At the GGA-PBEsol level, LiPdSn2 [#225] (remark: without LO-TO splitting) shows a highest-frequency Γ mode without LO–TO splitting of 275 cm⁻¹.

According to GGA-PBEsol, stannite CuZn2InS4 [I-42m] has a mass density of 4.539 g/cm^3, a mean nearest-neighbour (NN) spacing of 2.317 angstrom, a unit cell dimension a of 5.422 angstrom, a c of 10.88 angstrom and an average distance from the In site to its 4 nearest neighbors of 2.468 angstrom.

At the SCAN level, InGaAlSb3 [#25] (remark: doubtful: the gap is so narrow that the bands may be inverted) shows an orientationally averaged effective hole mass (harmonic average) of 0.058 m0.

Experimentally, unstrained Ti3Au (Pm-3n) has a volume of 16.54 Å³/atom (diffraction). According to LDA, β-Ti3Au [#223] (under biaxial strain of +2% in the (001) plane) has a mean atomic volume of 16.0 Å³/atom.

According to MACE-MPA-0 (machine-learned potential), Nb2Cd3As4 [#215] has a formation energy per atom of 0.00 eV atom⁻¹.

At the GGA-PBEsol level, ringwoodite (Mg2SiO4) (under biaxial strain of -3% in the (001) plane) shows an effective mass of electrons of 0.40 m0.

At the GGA-PBE level, SnPbSe2 [#31] shows a calculated band gap Eg of 0.54 eV.

At the r2SCAN+D3(BJ) level, Mo2SSe3 [#44] (under biaxial strain of +1% in the (010) plane) shows an orientationally averaged effective hole mass (harmonic average) of 0.803 m0.

According to non-SCC DFTB (tight binding), high quartz (SiO2) has a frequency of the lowest Γ-point optical mode (negative values denote imaginary frequencies) of -52.46 cm⁻¹.

According to LDA+U, Hf2TiVO8 [#8] (-2.25% strain applied along the [001] axis) has a largest single-site spin moment (m_max) of 1.027 Bohr magnetons.

When CuO (C2/c) is measured, the volume is 10.11 Å³/atom (diffraction). At the MACE-MPA-0 (machine-learned potential) level, CuO [#186] (remark: doubtful: it relaxed to a cell whose proportions differ from the given one's by over 8%) shows a mean atomic volume of 11.5 Å³/atom.

According to GGA-PBEsol, PtPd3Si4 [#99] has a density of states N(E) averaged over approximately EF ± 0.2 eV of 0.222 states/eV per atom.